Calculated properties

With PBE, we obtain for ThSb2 (P4/nmm) a cell volume per atom of 29.8 Å³ per atom. Experimentally, ThSb2 (P4/nmm) has a volume of 28.97 Å³/atom (diffraction). Calculations on Li3AgTe2 (Ibam) with r2SCAN yield a ΔH_f of -0.91 eV atom⁻¹. With r2SCAN+rVV10, we obtain for Ta2CSe2 (P-3m1) a magnetic moment per atom of 0.00 μB/atom. Calculations on Eu2PI (R-3m) with r2SCAN+rVV10 yield a ΔH_f of -1.68 eV atom⁻¹.